La4 Mg3 Rh2 (No. 10)
functional: r²SCAN
mean atomic volume: 28 Å³/atom

Ba2 Mg1 N4 W1 (No. 59)
functional: r²SCAN
mean atomic volume: 18 Å³/atom

O6 P2 Rb2 Sr1 (No. 12)
functional: r²SCAN
mean atomic volume: 17 Å³/atom

Hg1 Li3 (No. 225)
functional: r²SCAN
mean atomic volume: 17 Å³/atom
measured: volume = 17.65 Å³/atom (diffraction)

S3 Y4 (No. 12)
functional: r²SCAN
mean atomic volume: 23 Å³/atom

Cu1 Te2 V1 (No. 11)
functional: r²SCAN
mean atomic volume: 23 Å³/atom

Cr2 O7 Rb2 (No. 14)
functional: r²SCAN
mean atomic volume: 18 Å³/atom
measured: volume = 18.22 Å³/atom (diffraction)

Ga1 Pd2 Y1 (No. 62)
functional: r²SCAN
mean atomic volume: 18 Å³/atom

Mg3 Ti1 Zn8 (No. 156)
functional: r²SCAN
mean atomic volume: 16 Å³/atom

P2 Pd1 S6 (No. 5)
functional: r2SCAN+rVV10
mean atomic volume: 21 Å³/atom

C2HO2Br3 (C2/c)
functional: r2SCAN+rVV10
mean atomic volume: 19 Å³/atom
measured: volume = 19.52 Å³/atom (133 K, diffraction)

Ga4 Rh1 Sr1 (No. 63)
functional: r²SCAN
mean atomic volume: 19 Å³/atom